First-principles data

double perovskite Ba2NiMoO6 (Fm-3m), at 4.5 GPa by LAK -> largest atomic spin magnetic moment 1.694 μB; vs expt.: Ba2NiMoO6 (Fm-3m) at ambient pressure: ordered moment 2.04 μB (for Ni, neutron powder diffraction)
Bi3 N3 O4 Ta2 (I-4m2) by r2SCAN -> volume 14 Å3/atom
Pb8 S1 Se4 Te3 (Pm) by SCAN -> calculated E<sub>gap</sub> 0.5 eV
Cs1 O1 Rb1 (F-43m), (001) plane strained biaxially by -1.5%, remaining dimensions unchanged by PBE -> conduction-band effective mass 0.34 m_e
B1 La1 N2 (P-1) by PBEsol -> unit cell dimension a 6.551 Å, b lattice parameter 6.828 Å, cell length c 7.756 Å, density 5.952 g/cc, mean NN distance 1.706 Å, shortest center-to-vertex distance in the La coordination polyhedron 2.377 Å; vs expt.: a = 6.613, b = 6.87, c = 7.798 Å (diffraction, on the paper's own axes)
Ag1 Al2 Cu1 Se4 (I-4) by HSE06 -> calculated lowest direct bandgap 2.194 eV
Fe4 O15 Sr6 Y2 (C2) by r2SCAN -> magnetic moment per atom 0.0 μ_B/atom
Ag2 K1 P1 S4 (I-42m), at 4 GPa by LDA (VWN) -> calculated E<sub>gap</sub> 0.9 eV; vs expt.: Ag2 K1 P1 S4 (I-42m) at ambient pressure: optical gap 2.92 eV (at an unstated temperature, from a Tauc plot)
In2PAs (P-4m2), +6.75% shear strain between [001] and [100] by HSE06 (remark: doubtful: the step to a band edge, which was taken from another method's bands, may not hold here) -> calculated lowest direct bandgap 0.352 eV
HfSiO4 (Cmmm) by GW (G₀W₀@PBE) -> calculated E<sub>gap</sub> 3.7 eV; vs expt.: HfSiO4 (amorphous): band gap 6.0 eV
Ag1 Co4 Cu3 (I4/mmm), ε_[001] = +0.8%, uniaxial by optB86b-vdW -> density of states N(E) averaged over approximately E<sub>F</sub> ± 0.2 eV 1.055 states/eV per atom, spin polarization P close to the Fermi level -71.72 %, largest atomic spin magnetic moment 1.704 μB
Ag2ZnSnS4 (I-4) by r2SCAN -> G<sub>Hill</sub> 17.05 GPa, Young's modulus E in the Hill approximation 46.82 GPa, total-energy difference E − E_Pmn21 -11.21 meV atom⁻¹, Poisson's ratio (Voigt–Reuss–Hill average) 0.373, polycrystalline longitudinal sound velocity 4.206 km s⁻¹